First-principles data

iron diantimonide (No. 140), uniaxial strain ∥ [001]: +1% / optB86b-vdW / magnetic moment: 0.00 μB/atom
CoMnSb (No. 119) / PBEsol (remark: not the ground state) / magnetic moment: 0.00 μB/atom [lab value: CoMnSb (Fm-3m superstructure of C1b): saturation moment per atom 1.27 μB (stoichiometric bulk sample)]
CoAg2Al (No. 156), external pressure of 10 GPa / r²SCAN / magnetic moment: 0.38 μB/atom
MnNiF4 (P4/nbm) / optB86b-vdW / magnetic moment: 0.50 μB/atom
Gd5Co2In4 (Pbam) / PBE+U / magnetic moment: 3.29 μB/atom
Cs4CdNi3F12 (No. 166), +3.6% equibiaxial strain in (0001) / WC / magnetic moment: 0.30 μB/atom
MgNiFe4O8 (No. 160), external pressure of 6 GPa / SCAN / magnetic moment: 0.28 μB/atom [lab value: MgNiFe4O8 (alloy, Fd-3m): saturation moment per atom 0.2132 μB (nanostructure, 5 K, SQUID saturation magnetization)]
CuCo7 (P4/mmm) / LDA / magnetic moment: 1.39 μB/atom